Computed values

[PBE+SOC] ordered SnS0.5Se1.5, nanosheet (remark: doubtful): electron affinity χ = 5.3 eV
[PBE] Cd1 Mn1 S2 [Cm, #8], under uniaxial strain of +2.4% in the [100] direction: cell length a = 7.135 Å, unit-cell edge length b = 4.032 Å, c-axis lattice parameter = 7.055 Å, mass per unit volume = 4.044 g cm⁻³, nearest-neighbor distance averaged over all atoms = 2.443 Å, shortest Cd–neighbor distance in the first coordination shell = 2.543 Å
[PBE] Co1 Ge1 Si1 Y2 [C2/m, #12]: V/N = 19 Å3/atom
[HSE06@PBE] Mo1 Se1 Te1 [P-3m1, #164], +1% equibiaxial strain in (0001): calculated min. direct gap = 1.721 eV
[PBE] InNbO4 [P2/c], +5.4% shear strain between [001] and [010]: strain energy = 7.374 meV atom⁻¹, tangential stress = 3.455 GPa
[PBE] Y2MnTiO6 [P4/mmm]: net spin moment = 0.3 μB per atom
[PBEsol] O5 Sb1 Ta1 [Pm, #6] (remark: doubtful: it includes the strain energy of another functional's geometry): E_form = -2.1 eV per atom
[PBEsol] CuO [P42/mmc]: single-crystal elastic constant C13 = 146.0 GPa, single-crystal elastic constant C33 = 370.6 GPa, single-crystal elastic constant C44 = 8.60 GPa
[PBEsol] titanium monosulfide (TiS) [P63/mmc, #194]: lowest zone-centre optic mode frequency (negative when imaginary) = 255.7 1/cm
[rigid-ion Morse (force field)] Ge1 O6 Si2 [C222, #21], under uniaxial strain of +1% in the [010] direction: strain energy = 0.496 meV atom⁻¹, σ_uniaxial (tensile > 0) = 1.074 GPa
[LDA] KCu3MnS4 [P-43m]: near-Fermi-level density of states (DOS, window half-width ≈ 0.2 eV) = 0.553 states/eV per atom, DOS spin polarization near EF = 100 %, largest on-site spin moment = 2.867 μ_B
[PBE] Hf2 N5 Nb1 Ti2 [R3m, #160], +0.5% equibiaxial strain in (0001): strain perpendicular to the (0001) plane = -0.437 %
[SevenNet-l3i5 (machine-learned potential)] Al3 As1 P1 Sb1 [Cm, #8], +3% equibiaxial strain in (001): V/N = 26 Å3/atom
[rigid-ion Morse (force field)] ordered Mg0.5Zn0.5TiO3 [C2/c, #15] (remark: doubtful: it relaxed to a cell whose proportions differ from the given one's by over 8%): lowest zone-centre optic mode frequency (negative when imaginary) = 74.77 1/cm
[rigid-ion Morse (force field)] anatase titanium dioxide: G_Hill = 80.13 GPa, isotropic Young's modulus in the Voigt–Reuss–Hill (VRH) scheme = 210.7 GPa, E − E(P3121) = -28.13 meV atom⁻¹, ν_VRH = 0.315, longitudinal wave velocity of the polycrystalline aggregate = 8.744 km s⁻¹, transverse elastic wave velocity in the polycrystal = 4.548 km s⁻¹; vs experiment: TiO2 (phase not stated): shear modulus = 113 GPa (polycrystal, 298 K), Young's modulus = 289.4 GPa (single crystal), Poisson's ratio = 0.28 (polycrystal, 298 K), longitudinal speed of sound = 9.26 km/s (298 K); TiO2 (rutile, P42/mnm): transverse speed of sound = 5.14 km/s (polycrystal)
[PBEsol] Ag1 Al4 Co2 Ni1 [Pmmm, #47], under uniaxial strain of -1.5% in the [100] direction: net spin moment = 0.1 μB per atom
[TPSS] InCu3O2 [Pmma]: near-Fermi-level density of states (DOS, window half-width ≈ 0.4 eV) = 0.159 states/eV per atom
[PET-OMAD-S (machine-learned potential)] CaB2SnO6 [R-3], at 16 GPa: V/N = 10 Å3/atom; vs experiment: CaB2SnO6 (R-3) at ambient pressure: volume = 10.96 Å³/atom (diffraction)
[PBE] ordered Ba0.5Sr0.5ZrO3 [Amm2, #38] (remark: doubtful: it includes the strain energy of another functional's geometry): E_form = -3.3 eV per atom
[HSE03] ordered GaP0.2As0.8 [R3m, #160], +1.5% equibiaxial strain in (0001): calculated band gap Eg = 1.1 eV; vs experiment: unstrained GaP0.2As0.8 (alloy, F-43m): band gap = 1.62 eV (300 K)
[MACE-MPA-0 (machine-learned potential)] pyrite-type magnesium ditelluride, +3% equibiaxial strain in (111): V/N = 31 Å3/atom; vs experiment: unstrained MgTe2 (Pa-3): volume = 28.89 Å³/atom (diffraction)
[PBE] As1 Nb6 P5 [C2, #5], under uniaxial strain of +1% in the [100] direction: cell length a = 4.809 Å, unit-cell edge length b = 11.42 Å, c-axis lattice parameter = 7.523 Å, mass per unit volume = 6.668 g cm⁻³, nearest-neighbor distance averaged over all atoms = 2.538 Å, shortest As–neighbor distance in the first coordination shell = 2.593 Å
[PBE] Sc3Ga2Al3N8 [Cm]: direction-averaged hole mass mh (harmonic mean) = 0.471 m_0
[r²SCAN] ordered Hf0.5Zr0.5SiO4 [I-4m2, #119] (remark: doubtful: it includes the strain energy of another functional's geometry): E_form = -3.5 eV per atom